First-principles data

[DFT (r2SCAN)] B1 CSi: cell volume per atom = 8.2 Å³ per atom [measured: CSi (24-layer polytype, R3m): volume = 10.37 Å³/atom (diffraction)]
[DFT (PBE)] As₃CsHg₄ [P4/mmm], on the lattice of CsCd4As3 (remark: without LO-TO splitting): maximum zone-center phonon frequency (no LO-TO splitting) = 146 1/cm
[DFT (PBEsol)] Al₃Ru [P4₂/mnm] (remark: doubtful: the gap is so narrow that the bands may be crossed or inverted): calculated E_gap = 0.05 eV
[SevenNet-l3i5 (machine-learned potential)] Ag [Fm-3m]: cell volume per atom = 18.1 Å³ per atom [measured: volume = 16.87 Å³/atom (diffraction)]